With HSE06, we obtain for Cu2HfTe3 (C2/m) a calculated band gap Eg of 0.6 eV.

Calculations on AuAsF6 (R-3m) with r2SCAN yield a calculated band gap Eg of 1.5 eV.

With an optimally tuned hybrid with spin-orbit coupling, we obtain for monoclinic KSc₂InTe₄ (C2/m) a calculated band gap Eg of 1.2 eV.

With HSE06, we obtain for rhombohedral SrCaO₂ (R3̄m) a calculated band gap Eg of 4.9 eV.

With HSE06, we obtain for LuCd2TaO6 (P21/c) a calculated band gap Eg of 4.1 eV.

With DD-r²SCANH with spin-orbit coupling, we obtain for cubic Rb₃TaS₄ (I4̄3m) a calculated band gap Eg of 4.7 eV.

Calculations on β-SbO₂ with r²SCANh yield a calculated band gap Eg of 3.2 eV. Experiment gives SbO2 (Pna21) a band gap of 3.26 eV (powder, UV-vis absorption at room temperature).

Calculations on orthorhombic Mg₂PoTe (Pna2₁) with r²SCAN+rVV10 yield a calculated band gap Eg of 2.4 eV.